Simulation summary

Q: What does HSE06 hybrid DFT give for Sn$_2$BO$_3$Br [P321, No. 150] (at the lattice parameters of Pb$_2$BO$_3$Br)?
A: The computed band gap is 3.57 eV.

Task: estimate the r2SCAN meta-GGA result for HfZr$_2$Al [P4/mmm, No. 123].
Answer: density 7.778 g/cm³, mean distance to the nearest neighbour 3.082 Å, lattice constant a 4.359 Å, lattice constant c 4.359 Å and mean distance from the Hf site to its 12 nearest neighbours 3.082 Å

Q: What does vdW-DF-cx give for In$_3$BN$_2$P$_2$ [P3m1, No. 156]?
A: The volume is 17.3 Å³ per atom.

Task: estimate the HSE06 hybrid DFT result for HfZrCo$_2$Zn [Imm2, No. 44] (ε_[010] = +1.5%, uniaxial).
Answer: density of states within about 0.2 eV of the Fermi level 0.537 states/eV per atom, energy relative to the unstrained cell 2.179 meV/atom and uniaxial stress, positive in tension 3.044 GPa

Task: estimate the r2SCAN meta-GGA result for Sr$_2$Cu$_2$Ag [Immm, No. 71].
Answer: density 5.685 g/cm³, mean distance to the nearest neighbour 2.877 Å, lattice constant a 4.708 Å, lattice constant b 5.336 Å, lattice constant c 9.539 Å and mean distance from the Ag site to its 4 nearest neighbours 2.718 Å

Q: What does r²SCAN+D3(BJ)-ATM give for MgCdPtO4 [Imma] (remark: doubtful: it includes the strain energy of another functional's geometry)?
A: The energy of formation is -1.55 eV per atom.

Q: What does HSE06 hybrid DFT give for BaO$_2$ [Pa$\bar{3}$, No. 205]?
A: The computed smallest direct gap is 4.413 eV.

Q: What does r2SCAN meta-GGA give for YAlN$_2$ [P3m1, No. 156]?
A: The computed band gap is 2.22 eV.

Q: What does DFT (PBEsol) give for RbAuO$_2$ [Cmcm, No. 63]?
A: The volume is 21.5 Å³ per atom.
Experimentally, it has a volume of 20.89 Å³/atom (diffraction).

Q: What does r2SCAN meta-GGA give for BeCd$_2$Te$_3$ [P3m1, No. 156]?
A: The lowest optical phonon at the zone centre (negative if imaginary) is 20.83 cm⁻¹, the mean electronic relative permittivity is 7.332 and the long-wavelength refractive index (mean over directions) is 2.708.

Task: estimate the PET-OMat-S (machine-learned potential) result for NaAgGa2Te4 [I-4] (-1.5% biaxial strain in the (001) plane).
Answer: energy relative to the unstrained cell 1.524 meV/atom and mean in-plane stress, positive in tension -0.477 GPa

Q: What does HSE06+D3(BJ) give for TiMo$_3$S$_6$Te$_2$ [P3m1, No. 156] (remark: without LO-TO splitting)?
A: The top optical phonon is 480 cm⁻¹.

Q: What does DFT (PBEsol) give for LuSnSbO6 [P312]?
A: The mean electron mass is 0.32 electron masses.

Q: What does r2SCAN meta-GGA give for ordered BeSn$_{0.5}$Si$_{0.5}$As$_2$ [I$\bar{4}$, No. 82] (ε$_{biax}$ = -1.6% in the (110) plane)?
A: The lowest optical phonon at the zone centre (negative if imaginary) is 98.71 cm⁻¹.

Q: What does BEEF-vdW give for Ca$_2$ScNbO$_6$ [Fm$\bar{3}$m, No. 225]?
A: The mean electron mass is 0.63 electron masses.

Task: estimate the HSE06+D3(BJ) result for ZrMoS$_4$ [Pmmn, No. 59] (ε_[100] = +3.6%, uniaxial).
Answer: density of states within about 0.4 eV of the Fermi level 0.304 states/eV per atom, energy relative to the unstrained cell 12.21 meV/atom and uniaxial stress, positive in tension 5.483 GPa

Task: estimate the r2SCAN meta-GGA result for CaAu$_4$Sb$_2$ [R$\bar{3}$m, No. 166].
Answer: energy of formation -0.32 eV per atom

Q: What does DFT (PBEsol) give for Hf2AlN [C2/m]?
A: The density of states within about 0.4 eV of the Fermi level is 0.351 states/eV per atom.

Q: What does DFT (PBEsol) give for ordered Ba$_{1.5}$Sr$_{0.5}$GeS$_4$ [Pm, No. 6]?
A: The hole mass (harmonic mean over directions) is 0.558 m_e.

Q: What does optB86b-vdW give for ThSiSe [I4/mmm, No. 139]?
A: The computed band gap is 0.00 eV.

Q: What does r2SCAN meta-GGA give for AlGaN2 [R3m] (+1.6% biaxial strain in the (0001) plane) (remark: without LO-TO splitting)?
A: The top optical phonon is 788 cm⁻¹.

Q: What does rSCAN give for V$_4$NiZn [P4/mmm, No. 123] (remark: doubtful: it includes the strain energy of another functional's geometry)?
A: The energy of formation is -0.08 eV per atom.

Task: estimate the rMS-RPBEl result for ordered Hf$_{0.5}$Ti$_{0.5}$Ir [Imma, No. 74].
Answer: density of states within about 0.4 eV of the Fermi level 0.643 states/eV per atom and energy of mixing from TiIr and HfIr in the Cmmm structure 18.18 meV/atom

Task: estimate the r2SCAN meta-GGA result for LiBaN [P42/mmc].
Answer: density 4.263 g/cm³, mean distance to the nearest neighbour 2.261 Å, lattice constant a 4.010 Å, lattice constant c 7.669 Å and mean distance from the Ba site to its 4 nearest neighbours 2.774 Å